compound  space group  case  method  remark  volume [Å³ per atom]  observed
ordered In4PbAs0.5P1.5  Pm  -  DFT-PBEsol  -  24  -
tetragonal CaTiO3  -  -  DFT-PBEsol  -  11  volume = 11.76 Å³/atom (298 K, diffraction)
Li3BiSe4  I-42m  -  DFT-PBEsol  -  26  -
K2NiF4-type Ca2GeO4  -  (001) plane strained biaxially by +0.75%  PET-OMat-S (machine-learned potential)  -  12  unstrained Ca2GeO4 (Pnma): volume = 14.46 Å³/atom (295 K, diffraction)
Hf3PAs  Cmcm  -  optPBE-vdW  -  20  -
LaLuP2  R-3m  P2/m order with 50% unlike pairs  DFT-PBEsol  -  23  -
LuNbSe4  C2/c  -  DFT-PBEsol  -  23  -
ZnRhF6  R-3  -  DFT-PBEsol  -  12  -
Ca4N2Se  Cmcm  under 5 GPa  SevenNet-0 (machine-learned potential)  -  19  -
Mo2Au  I4/mmm  -  DFT-PBEsol  -  16  -
C12H12O4  C2/m  under 4.5 GPa  DFT (LDA)  -  7  C12H12O4 (C2/m) at ambient pressure: volume = 9.20 Å³/atom (293 K, diffraction)
chalcopyrite ZnSiP2  I-42d  -  PET-OMat-S+D3(BJ) (machine-learned potential)  -  19  -
Bi2Ge2O7  Fd-3m  -  DFT-r2SCAN  -  12  -
LuZn2  P6/mmm  -  DFT-r2SCAN  -  19  -
In2Bi3Sb  P-6m2  uniaxially strained by -3% along [0001]  DFT-r2SCAN  doubtful: the k-mesh, or the interpolation on it, may be too coarse  30  -
MnNi5Fe2  I4/mmm  (001) plane strained biaxially by -2%  DFT-PBEsol  -  11  -
ordered ZrS0.2Se1.8  P3m1  (0001) plane strained biaxially by -2%  HSE06+D3  -  25  -
SrYAuS3  C2/m  -  MACE-MPA-0+D3(BJ) (machine-learned potential)  -  22  -
TiV2W  Immm  (100) plane strained biaxially by -3%  MACE-MPA-0 (machine-learned potential)  -  14  -
CdZn2O3  I-4m2  -  AM05  -  13  -
SrScS2  R-3m  -  DFT (LDA)  -  20  -
Zr7C3N4  R-3m  uniaxially strained by -1.5% along [11-20]  DFT-PBEsol  -  12  -
Pb4SnSe2Te3  Imm2  (010) plane strained biaxially by +4.5%  LAK  -  39  -
MgZr4N5  I4/m  -  DFT-PBEsol  -  12  -